First-principles data

crystal	symmetry	case	observed	theory	remark	result
InMgLi2	No. 225	-	-	PBEsol+D3(BJ)	-	electronic density of states near the Fermi level (within about 0.2 eV) 0.280 states/eV per atom; average Fermi velocity 10.13 10⁵ m/s
SbSe3	No. 123	applied [001]–[100] shear of +1.8%	-	GGA-PBEsol	-	average nearest-neighbor distance ⟨dNN⟩ 2.811 Å; minimum distance from Se to its nearest neighbors 2.794 Å; largest Se–ligand distance in the first coordination shell 2.888 Å
TiZr5N6	No. 47	-	-	PET-OMat-S (machine-learned potential)	-	cell volume per atom 11.8 Å^3/atom
W2Cu	Fm-3m	-	-	EAM (force field)	-	compression modulus 197 GPa
ordered Hf0.5Ti0.5Si	No. 26	uniaxial strain ∥ [010]: -3%	-	GGA-PBEsol	-	a-axis length 3.716 Å; b-axis lattice constant 4.952 Å; length of lattice vector c 6.752 Å; D_calc 7.551 g/cm^3; average nearest-neighbor distance ⟨dNN⟩ 2.497 Å; minimum distance from Ti to its nearest neighbors 2.592 Å
In2NBr	No. 160	at a pressure of 4 GPa	-	GGA-PBEsol	-	average electron effective mass 0.26 m₀
MoHfN2	No. 59	-	-	r²SCAN	-	electronic density of states near the Fermi level (within about 0.2 eV) 0.137 states/eV per atom
ordered SnS0.5Se0.5	No. 227	-	-	GGA-PBE	-	enthalpy of formation -0.42 eV atom⁻¹
SnTiBa2O6	No. 123	uniaxial strain ∥ [001]: -2.4%	-	GGA-PBE	doubtful	hole effective mass (harmonic mean over directions) 1.156 m₀
ordered Cd0.5Hg0.5S0.875Se0.125	No. 6	+1% (001) biaxial strain	-	RPBE	-	calculated lowest direct bandgap 0.418 eV
Ga2MgAs2	No. 65	-	-	PBE+D3	doubtful: the k-mesh, or the interpolation on it, may be too coarse	electronic density of states near the Fermi level (within about 0.2 eV) 0.391 states/eV per atom
CrBaSb2	No. 139	-	-	SevenNet-0 (machine-learned potential)	-	frequency of the lowest Γ-point optical mode (negative values denote imaginary frequencies) -26.65 1/cm
HgZn4S5	R3m	-	-	Stillinger-Weber (force field)	-	shear modulus (VRH average) 23.85 GPa; Young's modulus (Voigt–Reuss–Hill average) 65.07 GPa; elastic stiffness constant C11 111.7 GPa; elastic stiffness constant C12 61.06 GPa; elastic stiffness constant C13 63.24 GPa; elastic stiffness constant C33 121.9 GPa
MoTaS2Se2	No. 156	at a pressure of 6 GPa	-	r²SCAN+rVV10	-	calculated band gap Eg 0.00 eV
tetragonal lead titanate	-	+3.6% (100) biaxial strain	unstrained PbTiO3 (tetragonal, P4mm): highest zone-centre phonon = 794 cm⁻¹ (single crystal, A1(LO3) mode, Raman)	GGA-PBEsol	without LO-TO splitting	highest optical phonon frequency at Γ 704 1/cm
rock-salt scandium nitride	-	uniaxial strain ∥ [001]: +2%	unstrained ScN (Fm-3m): band gap = 0.9 eV	HSE06	doubtful: the step to a band edge, which was taken from another method's bands, may not hold here	calculated band gap Eg 0.94 eV
ZrSi3O8	Fmm2	-	-	GGA-PBEsol	-	frequency of the lowest Γ-point optical mode (negative values denote imaginary frequencies) -63.48 1/cm; average high-frequency dielectric constant 2.177; mean long-wavelength refractive index 1.475
SnCdPSb	No. 160	-	-	LAK	-	calculated band gap Eg 0.00 eV
ordered Ge0.5Si0.5O2	No. 65	applied [001]–[100] shear of +3.38%	-	GGA-PBE	-	frequency of the lowest Γ-point optical mode (negative values denote imaginary frequencies) 177.7 1/cm
alpha-cristobalite silica	-	-	volume = 14.40 Å³/atom (338 K, diffraction)	GGA-PBEsol	-	cell volume per atom 14.9 Å^3/atom
HfAl2PbO6	No. 155	-	-	vdW-DF-C09	doubtful: it includes the strain energy of another functional's geometry	enthalpy of formation -2.92 eV atom⁻¹
ordered Hf0.8Zr0.2N	No. 139	-	-	GGA-PBE	-	cell volume per atom 11.7 Å^3/atom
ordered Cd0.5Zn0.5MnTe2	No. 160	-	-	SevenNet-l3i5 (machine-learned potential)	-	cell volume per atom 32.5 Å^3/atom
Cr3CdO7	No. 148	-	-	PBE+U	-	cell volume per atom 12.7 Å^3/atom
V2Sn3O8	-	two-dimensional crystal, in-plane strain: +3.6%, biaxial	-	GGA-PBEsol	-	EA 3.53 eV
germanium selenide (GeSe)	-	two-dimensional crystal	-	LDA	-	hole effective mass (harmonic mean over directions) 0.123 m₀
omega-phase titanium	-	-	-	GGA-PBE	without LO-TO splitting	highest optical phonon frequency at Γ 212 1/cm
NaLi2As	No. 225	-	-	LDA	-	average electron effective mass 0.29 m₀
CoCuAl2	P4/mmm	-1.5% uniaxial strain along [001]	-	GGA-PBE	-	⟨ε⊥⟩ 0.594 %
ordered Si0.5Ge0.5	No. 1	-	-	GFN1-xTB (tight binding)	-	cell volume per atom 21.1 Å^3/atom
Nb4CN3	No. 6	-1% (100) biaxial strain	-	GGA-PBE	-	electronic density of states near the Fermi level (within about 0.2 eV) 0.452 states/eV per atom; energy difference ΔE with respect to the unstrained lattice 1.643 meV/atom; mean in-plane stress (negative in compression) -1.908 GPa
La4P2O3	No. 187	-	-	GGA-PBE	-	cell volume per atom 22.4 Å^3/atom